{"compound": "ordered Sn₀.₁₂₅Si₀.₈₇₅", "space_group": "P3m1", "system": "+1.2% biaxial strain in the (0001) plane", "method": "GFN1-xTB (tight binding)", "remark": "doubtful: the gap is so narrow that the bands may be crossed or inverted", "calculated band-gap energy [eV]": 0.10}
{"compound": "CdAl4P4Te", "space_group": "R3m", "system": "-1% uniaxial strain along [11-20]", "method": "GGA-PBEsol", "remark": "doubtful: the gap is so narrow that the bands may be crossed or inverted", "calculated band-gap energy [eV]": 0.03}
{"compound": "Au₂Zn", "space_group": "Cmc2₁", "system": "on the lattice of Au2Al", "method": "HISS", "calculated band-gap energy [eV]": 0.00}
{"compound": "VNi₂Zn", "space_group": "P4/mmm", "method": "PBEsol+SOC", "calculated band-gap energy [eV]": 0.00}
{"compound": "V₂Pt", "space_group": "Fmmm", "system": "on the lattice of V2Ni", "method": "HSE06", "calculated band-gap energy [eV]": 0.00}
{"compound": "La2SnTe", "space_group": "R-3m", "method": "HSE06", "calculated band-gap energy [eV]": 0.00}
{"compound": "Na2PbGeSe4", "space_group": "Cm", "system": "+0.75% biaxial strain in the (010) plane", "method": "BLYP", "calculated band-gap energy [eV]": 1.42}
{"compound": "stishovite (SiO2)", "space_group": "P42/mnm", "experimental value": "optical gap 8.75 eV (single crystal, 290 K, optical absorption threshold)", "method": "HSE06", "calculated band-gap energy [eV]": 7.47}
{"compound": "Na3Hg2In3Te8", "space_group": "P-4", "method": "r²SCAN", "calculated band-gap energy [eV]": 0.88}
{"compound": "half-Heusler ScAuSn", "space_group": "F-43m", "system": "-2% uniaxial strain along [001]", "method": "GGA-PBEsol", "remark": "doubtful: the gap is so narrow that the bands may be crossed or inverted", "calculated band-gap energy [eV]": 0.04}
{"compound": "ordered GaAs₀.₅Sb₀.₅", "space_group": "Cm", "system": "+1.5% uniaxial strain along [100]", "experimental value": "unstrained GaAs0.5Sb0.5 (alloy, F-43m): band gap 0.81 eV", "method": "CAM-B3LYP", "calculated band-gap energy [eV]": 2.95}
{"compound": "dolomite-type SrMgC₂O₆", "system": "+1% biaxial strain in the (0001) plane", "method": "HISS+SOC", "calculated band-gap energy [eV]": 8.10}
{"compound": "β-Ga2O3", "space_group": "C2/m", "system": "-1% uniaxial strain along [010]", "experimental value": "unstrained Ga2O3 (β, C2/m): band gap 4.6 eV", "method": "evGW0@r2SCAN", "calculated band-gap energy [eV]": 4.76}
{"compound": "magnesia (MgO)", "space_group": "P4₂/mnm", "experimental value": "MgO (magnesia, Fm-3m): band gap 7.8 eV", "method": "HSE06", "calculated band-gap energy [eV]": 5.02}
{"compound": "ordered In₀.₂₅Al₀.₇₅P₀.₅As₀.₅", "space_group": "P4̄m2", "system": "+1% uniaxial strain along [110]", "method": "DD-RSH-CAM", "calculated band-gap energy [eV]": 2.01}
{"compound": "Sc₂HfTaO", "space_group": "P4/mmm", "method": "AM05", "calculated band-gap energy [eV]": 0.00}